Formula	Space group	Case	Functional	Remark	Volume [Å^3/atom]	lab value
W2RhCuAl8	P312	-	MS-B86bl	-	14.8	-
tetragonal TaPO5	P4/nmm	at a pressure of 10 GPa	r2SCAN	-	11.2	TaPO5 (P21/c) at ambient pressure: volume 14.08 Å³/atom (diffraction)
triclinic Cu2ZnGeTe2Se2	P1	-	vdW-DF-C09	-	24.9	-
tetragonal RbNaMgCl4	I4mm	-	OFR2	-	25.9	-
tetragonal Co2ZrGe2	I4/mmm	(110) biaxial strain, ε = -0.8%	PBEsol	-	14.0	-
tetragonal TaCuRhZn	I-4m2	-	r2SCAN+rVV10	-	14.0	-
HgBe3S3Te	R3m	-	PBEsol	-	18.5	-
trigonal Al4NP2Sb	P3m1	-	PET-OMat-S (machine-learned potential)	-	19.9	-
MgGa2Se4	R-3m	-	HSE06+D3	-	24.3	-
rhombohedral ordered Sr0.5Ca1.5Ag3Ga	R3m	-	HSE06	-	22.7	-
orthorhombic Zr2WGe2Si4	C222	-	PBEsol	-	15.6	-
cubic LiZnP	F-43m	(111) biaxial strain, ε = -1%	PBEsol+D3	-	14.7	unstrained LiZnP (F-43m): volume 16.08 Å³/atom (diffraction)
tetragonal SiSe2	I-42d	-	r2SCAN	-	26.4	SiSe2 (Ibam): volume 28.25 Å³/atom (diffraction)
cubic LiLuNiSn	F-43m	(001) biaxial strain, ε = -2%	OFR2	-	15.9	-
PdAu2Sn4	R-3m	-	HSE06	-	23.0	-
cubic ZrNiCuAl	F-43m	(001) biaxial strain, ε = +0.75%	HSE06	-	14.6	-
tetragonal ordered Ba0.5Sr0.5Mo0.5W0.5O4	I-4m2	-	PBEsol	-	17.8	-
rhombohedral K4ZnSb2	R-3m	(10-10) biaxial strain, ε = -1%	HSE06	-	42.9	-
monoclinic ordered WReTe0.5S0.5Se3	Pm	-	rVV10	-	21.6	-
monoclinic ScHOSe	P2_1/m	-	MACE-MPA-0+D3(BJ) (machine-learned potential)	-	14.0	-
orthorhombic CaLaNi2Si4	Amm2	-	SevenNet-l3i5 (machine-learned potential)	-	17.5	-
rhombohedral MgLuCu3Ag	R3m	-	r2SCAN-L	-	16.3	-
Ga5Al2NAs6	R3m	-	PET-OMAD-S+D3(BJ) (machine-learned potential)	-	20.5	-
orthorhombic NbIrRhPt	Pmmm	-	PBEsol	-	14.7	-
Nb3Pd	Cmmm	-	PBEsol	-	16.7	-
orthorhombic NbRuIrCo	Pmmm	at a pressure of 6 GPa	optB88-vdW	-	13.8	-
cubic PdMn7	Fm-3m	-	HISS	doubtful	18.0	-
Ni5PtCo2	I4/mmm	-	r2SCAN	-	11.4	-
MgMoN2	P63mc	-	PBEsol	-	10.7	MgMoN2 (P63/mmc): volume 9.68 Å³/atom (298 K, diffraction)
Ga5PAs3Sb	R3m	-	GFN1-xTB (tight binding)	-	24.7	-
trigonal Ga3AsSb2	P3m1	at a pressure of 6 GPa	MACE-MPA-0 (machine-learned potential)	-	25.3	-
trigonal TaWSe3Te	P3m1	-	rVV10	-	23.4	-